[RPBE] CaSO4 in F-43m, -2% uniaxial strain along [111]: mean atomic volume = 26.4 A^3/atom; vs measured: unstrained CaSO4 (Cmcm): volume 12.63 Å³/atom (diffraction)
[HSE06@PBE] tetragonal Ge3SSeTe in I4mm: calculated band gap = 0.37 eV
[revPBE] tetragonal PtNi3Al4 in P4/mmm, biaxial ε∥ = +2.4%, (001) plane: calculated band gap = 0.00 eV
[DFT (PBEsol)] InAlN2 in P3m1, -1% biaxial strain in the (10-10) plane: E_strain = 2.693 meV/atom, ⟨σ∥⟩ (tension positive) = -3.180 GPa
[DFT-LDA] tetragonal GeSb2Se4 in I-4m2, at 6 GPa: calculated band gap = 0.00 eV
[DFT (PBE)] GeSiO4 in Cc, +0.8% biaxial strain in the (001) plane (remark: doubtful): hole effective mass mh* harmonically averaged over directions = 3.471 mₑ
[DFT (r2SCAN)] orthorhombic CrFeBSb in Pmn21: total magnetic moment per atom = 1.06 μB/atom
[DFT (PBE)] rhombohedral ScLu2AlO6 in R3: heat of formation = -3.44 eV atom⁻¹